Computed values

## SrBiSb in P2$_1$/m, no. 11
linear response in PBEsol results
λ$_e$-ph: 0.54

## LiRh$_6$P$_4$ in P$\bar{6}$m2, no. 187
linear response in PBEsol results
λ$_e$-ph: 0.45

## ScBC in P$\bar{6}$m2, no. 187
linear response in PBEsol results
λ$_e$-ph: 0.15

## LaCuAl4Si2 in P4/mmm
linear response in PBEsol results
λ$_e$-ph: 0.59

## AcTc$_4$Si$_2$ in Cmmm, no. 65
linear response in PBEsol results
λ$_e$-ph: 0.64

## Lu$_4$RuOs in Cmmm, no. 65
linear response in PBEsol results
λ$_e$-ph: 0.13

## Sc$_2$BeZn$_3$ in R$\bar{3}$m, no. 166
linear response in PBEsol results
λ$_e$-ph: 0.53

## SrAlSi in P63/mmc
linear response in PBEsol results
λ$_e$-ph: 0.60

## Ba$_2$CdZn in Fm$\bar{3}$m, no. 225
linear response in PBEsol results
λ$_e$-ph: 0.50

## BaLaSi4 in I-4m2
linear response in PBEsol results
λ$_e$-ph: 0.54

## InTe in Fm-3m
linear response in PBEsol results
λ$_e$-ph: 0.63
measured: electron–phonon coupling constant = 0.78 (polycrystal, by McMillan's formula, McMillan equation from Tc and calorimetric Debye temperature)

## CaYIr$_4$ in F$\bar{4}$3m, no. 216
linear response in PBEsol results
λ$_e$-ph: 1.27

## CaPt3As in I4mm
linear response in r²SCAN results
λ$_e$-ph: 0.49

## Ba2Tl3Ga in Cm
linear response in PBEsol results
λ$_e$-ph: 0.27

## CaAcRuIr$_3$ in R3m, no. 160
linear response in PBEsol results
λ$_e$-ph: 1.45

## Ba$_2$Rh$_3$Cd in R$\bar{3}$m, no. 166
linear response in PBEsol results
λ$_e$-ph: 0.50

## SrAl$_2$H$_2$ in P$\bar{3}$m1, no. 164
linear response in PBEsol results
λ$_e$-ph: 0.08

## Nb$_4$CoGe in P4/mcc, no. 124
linear response in r²SCAN results
λ$_e$-ph: 0.64

## D023 HfAl$_3$
linear response in r²SCAN results
λ$_e$-ph: 0.23

## Tc$_2$Al in I4/mmm, no. 139
linear response in PBEsol results
λ$_e$-ph: 0.34

## CaIrIn$_5$ in P4/mmm, no. 123
linear response in PBEsol results
λ$_e$-ph: 0.35

## YPt$_2$B$_2$C in I4/mmm, no. 139
linear response in PBEsol results
λ$_e$-ph: 1.19

## Y$_2$B$_3$C$_5$ in Amm2, no. 38
linear response in PBEsol results
λ$_e$-ph: 0.54

## Li$_2$Au$_3$Sn in P$\bar{3}$m1, no. 164
linear response in PBEsol results
λ$_e$-ph: 0.56

## SrPt3In2 in P6mm
linear response in PBEsol results
λ$_e$-ph: 0.23

## CdCuNi₂N in P4/mmm
linear response in PBEsol results
λ$_e$-ph: 0.18

## ScPdCu$_4$ in F$\bar{4}$3m, no. 216
linear response in PBEsol results
λ$_e$-ph: 0.33

## Pd2As in P-62m
linear response in PBEsol results
λ$_e$-ph: 0.81

## AcAuHg in P$\bar{6}$m2, no. 187
linear response in PBEsol results
λ$_e$-ph: 0.47

## SrCoB in P4/nmm, no. 129
linear response in PBEsol results
λ$_e$-ph: 0.08

## HfZnAl in Imma, no. 74
linear response in PBEsol results
λ$_e$-ph: 0.30

## TiMo in Pm$\bar{3}$m, no. 221
linear response in PBEsol results
λ$_e$-ph: 1.84